Simulation summary

According to PBEsol, Mg$_{2}$GeSiP$_{4}$ (space group I$\bar{4}$) has a cell volume per atom of 21.3 Å3/atom. Experimentally, unstrained SrAl2O4 (P21) has a volume of 13.71 Å³/atom (diffraction). At the r2SCAN level, SrAl$_{2}$O$_{4}$ (space group C2) (-1.5% biaxial strain in the (010) plane) shows a cell volume per atom of 13.5 Å3/atom. According to PBEsol, Pt$_{4}$AuCuSn$_{2}$ (space group Amm2) has a cell volume per atom of 16.1 Å3/atom. At the PBEsol level, NaLi3Te2 (space group P-4m2) shows a cell volume per atom of 24.8 Å3/atom. When SiO2 (P3221) at ambient pressure is measured, the volume is 13.03 Å³/atom (diffraction). At the SevenNet-0 (machine-learned potential) level, SiO$_{2}$ (space group R32) (at 20 GPa) shows a cell volume per atom of 12.0 Å3/atom. At the WC level, ZrNbSi$_{2}$As$_{2}$ (space group P4mm) shows a cell volume per atom of 16.8 Å3/atom. At the r2SCAN+D3(BJ) level, HfW$_{2}$O$_{8}$ (space group P$\bar{3}$m1) (-0.8% biaxial strain in the (0001) plane) shows a cell volume per atom of 16.0 Å3/atom. At the AM05 level, Zr2ZnAl3 (space group R-3m) shows a cell volume per atom of 17.0 Å3/atom. According to r2SCAN, TiIr6Rh (space group Fm-3m) has a cell volume per atom of 14.2 Å3/atom. At the r2SCAN level, Fe$_{2}$Al$_{3}$Ga (space group C2) (+1% biaxial strain in the (001) plane) shows a cell volume per atom of 12.7 Å3/atom. Experimentally, Au (P63/mmc) has a volume of 17.77 Å³/atom (diffraction). According to r2SCAN+SOC, hcp Au (space group P63/mmc) has a cell volume per atom of 17.4 Å3/atom. At the rMS-RPBEl level, MgYZn$_{2}$In (space group F222) shows a cell volume per atom of 21.1 Å3/atom. At the PBEsol level, Sc$_{2}$MoB$_{6}$ (space group P6/mmm) shows a cell volume per atom of 9.2 Å3/atom. Experiment gives NiSi (Pnma) a volume of 12.10 Å³/atom (diffraction). At the PBEsol level, NiSi (space group Pmmn) shows a cell volume per atom of 11.3 Å3/atom. According to PBEsol, La2GeSi (space group Amm2) has a cell volume per atom of 25.4 Å3/atom. According to r2SCAN, β-Nb$_{2}$C has a cell volume per atom of 14.0 Å3/atom.